We ran PBE+D3(BJ) on BiSbSe3 (Cm) (at a pressure of 1.5 GPa) and found that its lattice constant a is 14.46 Å, its lattice constant b is 3.973 Å, its lattice parameter c is 8.930 Å, its theoretical density is 7.365 g/cm3, its avg. NN distance rNN is 2.723 Å and its shortest Se–X distance (X in the first shell) is 2.655 Å.
As measured, unstrained HgSe (F-43m) has a density of 8.38 g/cm³. When cinnabar-type HgSe (P3221) (biaxially strained by +1% in the (0001) plane) is calculated with PBE+D3(BJ), the lattice constant a is 4.327 Å, the lattice parameter c is 9.703 Å, the theoretical density is 8.853 g/cm3, the avg. NN distance rNN is 2.561 Å, the shortest Se–X distance (X in the first shell) is 2.561 Å and the longest Se bond length in the first coordination shell is 2.561 Å.
When WIrO4 (Pmmm) is calculated with GGA-PBE, the lattice constant a is 3.025 Å, the lattice constant b is 6.689 Å, the lattice parameter c is 6.724 Å, the theoretical density is 10.74 g/cm3 and the avg. NN distance rNN is 1.986 Å.
Measurements on Ba2CoMoO6 (Fm-3m) find a = 8.088 Å (295 K, powder X-ray diffraction). When double perovskite Ba2CoMoO6 is calculated with r²SCAN, the lattice constant a is 8.057 Å, the theoretical density is 6.675 g/cm3, the avg. NN distance rNN is 2.135 Å, the shortest Mo–X distance (X in the first shell) is 1.937 Å and the longest Mo bond length in the first coordination shell is 1.937 Å.
As measured, FeBr2 (P-3m1) has a = 3.74, c = 6.17 Å (CdI2 type) and a density of 4.64 g/cm³ (CdI2 type). When CdI2-type FeBr2 is calculated with rev-vdW-DF2, the lattice constant a is 3.674 Å, the lattice parameter c is 6.214 Å, the theoretical density is 4.930 g/cm3 and the avg. NN distance rNN is 2.602 Å.
When NbMoS4 (P-6m2) (at a pressure of 0.5 GPa) is calculated with PBE+D3(BJ), the lattice constant a is 3.220 Å, the lattice parameter c is 11.90 Å, the theoretical density is 4.927 g/cm3, the avg. NN distance rNN is 2.431 Å and the average nearest-neighbor distance at the 6-coordinate Nb site is 2.449 Å.
We ran DFT-LDA on ReW2O9 (P-3m1) (-3% uniaxial strain along [11-20]) and found that its lattice constant a is 5.332 Å, its lattice parameter c is 6.632 Å, its theoretical density is 7.236 g/cm3, its avg. NN distance rNN is 1.872 Å, its shortest Re–X distance (X in the first shell) is 1.864 Å and its longest Re bond length in the first coordination shell is 1.872 Å.
When GaAl4P4As (R3m) is calculated with r²SCAN, the lattice constant a is 3.898 Å, the lattice parameter c is 47.75 Å, the theoretical density is 2.984 g/cm3 and the avg. NN distance rNN is 2.376 Å.
Measurements on Sr2ZnWO6 (P21/c) find a = 5.63, b = 5.606 Å (powder X-ray diffraction, on the paper's own axes). When Sr2ZnWO6 (P21/c) is calculated with DFT-LDA, the lattice constant a is 5.561 Å, the lattice constant b is 5.548 Å, the lattice parameter c is 9.599 Å, the theoretical density is 7.156 g/cm3, the avg. NN distance rNN is 2.043 Å and the conventional unit cell angle β is 125.4 °.
We ran r²SCAN on CuNi3Zn4 (I4/mmm) and found that its lattice constant a is 5.308 Å, its lattice parameter c is 6.713 Å, its theoretical density is 8.798 g/cm3, its avg. NN distance rNN is 2.518 Å, its shortest Cu–X distance (X in the first shell) is 2.518 Å and its longest Cu bond length in the first coordination shell is 2.654 Å.
When Mn2Fe3Ni7 (Fmmm) (biaxially strained by +0.5% in the (001) plane) is calculated with GGA-PBEsol, the lattice constant a is 4.988 Å, the lattice constant b is 7.034 Å, the lattice parameter c is 14.95 Å, the theoretical density is 8.716 g/cm3, the avg. NN distance rNN is 2.467 Å and the shortest Mn–X distance (X in the first shell) is 2.488 Å.
When Sn2GeSi3N8 (Pm) (biaxially strained by +2.4% in the (001) plane) is calculated with GGA-PBEsol, the lattice constant a is 8.179 Å, the lattice constant b is 3.167 Å, the lattice parameter c is 7.944 Å, the theoretical density is 4.673 g/cm3, the avg. NN distance rNN is 1.799 Å and the shortest Sn–X distance (X in the first shell) is 1.968 Å.
When Gd2HfRh5B2 (P4/mbm) is calculated with PBE+U, the lattice constant a is 9.717 Å and the lattice parameter c is 3.260 Å.
In experiments on Ti (BCC, Im-3m) at ambient pressure, a = 3.32 Å (above 882 C). In experiments on Ti (β, Im-3m), the density is 4.35 g/cm³ (high-temperature phase, first solid formed on freezing). We ran GGA-PBE on body-centered cubic Ti (at a pressure of 20 GPa) and found that its lattice constant a is 3.098 Å, its theoretical density is 5.346 g/cm3, its avg. NN distance rNN is 2.683 Å, its shortest Ti–X distance (X in the first shell) is 2.683 Å, its longest Ti bond length in the first coordination shell is 2.683 Å and its volume change is -13.75 %.
When YRe2SiC (Cmcm) (+1% uniaxial strain along [001]) is calculated with r²SCAN, the lattice constant a is 3.925 Å, the lattice constant b is 10.84 Å, the lattice parameter c is 7.329 Å, the theoretical density is 10.68 g/cm3, the avg. NN distance rNN is 2.206 Å and the shortest Si–X distance (X in the first shell) is 2.477 Å.
We ran GGA-PBEsol on WHfO4 (Cmmm) (at 8 GPa) and found that its lattice constant a is 6.717 Å, its lattice constant b is 6.878 Å, its lattice parameter c is 2.987 Å, its theoretical density is 10.26 g/cm3 and its avg. NN distance rNN is 2.001 Å.
We ran GGA-PBE on Nd3Mn20Ge6 (Fm-3m) and found that its lattice constant a is 12.00 Å.
When In4AlP5 (Imm2) (biaxially strained by -2.4% in the (100) plane) is calculated with GGA-PBE, the lattice constant a is 4.213 Å, the lattice constant b is 20.23 Å, the lattice parameter c is 5.716 Å, the theoretical density is 4.371 g/cm3, the avg. NN distance rNN is 2.466 Å and the shortest In–X distance (X in the first shell) is 2.529 Å.
When CaZn2PSb (Pmmm) is calculated with GGA-PBEsol, the lattice constant a is 3.767 Å, the lattice constant b is 5.350 Å, the lattice parameter c is 5.500 Å, the theoretical density is 4.848 g/cm3 and the avg. NN distance rNN is 2.581 Å.
When cubic PbHfO3 (structure relaxed from Pmmm at 4 GPa) is calculated with GGA-PBEsol, the lattice constant a is 4.078 Å, the theoretical density is 10.62 g/cm3, the avg. NN distance rNN is 2.208 Å and the shortest distance between lead and a neighbouring atom is 2.884 Å.
In experiments on CeCu2Ge2 (I4/mmm), a = 4.17, c = 10.2 Å (X-ray powder diffraction). We ran GGA-PBEsol on CeCu2Ge2 (I4/mmm) and found that its lattice constant a is 4.103 Å, its lattice parameter c is 10.00 Å, its theoretical density is 8.133 g/cm3 and its avg. NN distance rNN is 2.562 Å.
We ran GGA-PBE on TlTaO4 (Cmc21) (+0.8% biaxial strain in the (001) plane) and found that its lattice constant a is 3.784 Å, its lattice constant b is 16.54 Å, its lattice parameter c is 5.551 Å, its theoretical density is 8.591 g/cm3, its avg. NN distance rNN is 2.050 Å and its shortest Tl–X distance (X in the first shell) is 2.298 Å.
We ran DFT-LDA on a 2D sheet of CrOCl and found that its lattice constant a is 3.121 Å, its lattice constant b is 3.789 Å, its avg. NN distance rNN is 2.056 Å and its thickness excluding van der Waals radii is 5.006 Å.
When Mg4Se3Te (P3m1) is calculated with GGA-PBEsol, the lattice constant a is 4.304 Å, the lattice parameter c is 13.87 Å, the theoretical density is 3.445 g/cm3, the avg. NN distance rNN is 2.595 Å, the shortest Mg–X distance (X in the first shell) is 2.574 Å and the longest Mg bond length in the first coordination shell is 2.795 Å.